DFT results

Task: estimate the GGA-PBEsol result for iron (Fm3̄m, No. 225) (remark: doubtful).
Answer: net magnetic moment 0.4 μB/atom
Experiment gives Fe (Im-3m) a saturation moment per atom of 2.221 μB (extrapolated to 0 K).

Q: What does GGA-PBEsol give for perovskite SrVO₃ (+2.4% biaxial (110) strain at constant perpendicular cell length)?
A: The net magnetic moment is 0.0 μB/atom.

Task: estimate the RPBE result for Pb₂RuZrO₆ (I4/m, No. 87).
Answer: net magnetic moment 0.2 μB/atom

Task: estimate the GGA-PBE result for NiCoAl₂ (P4/mmm, No. 123).
Answer: net magnetic moment 0.1 μB/atom

Q: What does LAK give for RbNiCl3 (P63/mmc) (+2% uniaxial strain along [0001])?
A: The net magnetic moment is 0.4 μB/atom.

Q: What does GGA-PBE give for O3-type sodium chromite (uniaxial strain ∥ [11̄00]: -3%) (remark: not the ground state)?
A: The net magnetic moment is 0.8 μB/atom.

Task: estimate the GGA-PBE result for K₂NiAs₂ (Cmcm, No. 63).
Answer: net magnetic moment 0.0 μB/atom

Task: estimate the r²SCAN result for CuFeSeTe (Pmm2, No. 25).
Answer: net magnetic moment 0.0 μB/atom

Task: estimate the DFT-LDA result for B2 CoFe (Pm-3m).
Answer: net magnetic moment 2.2 μB/atom
When it is measured, the saturation moment per atom is 2.35 μB (CuZn type, 0 K, ordered state).

Task: estimate the GGA-PBEsol result for PdNi₃ (R3̄m, No. 166).
Answer: net magnetic moment 0.6 μB/atom
Measurements on Ni0.75Pd0.25 (alloy, Fm-3m) find a saturation moment per atom of 0.59 μB.

Q: What does PBE+U give for ZnTiFeO₄ (P4₁22, No. 91)?
A: The net magnetic moment is 0.0 μB/atom.

Task: estimate the r²SCAN result for EuGeN2 (P3m1).
Answer: net magnetic moment 1.7 μB/atom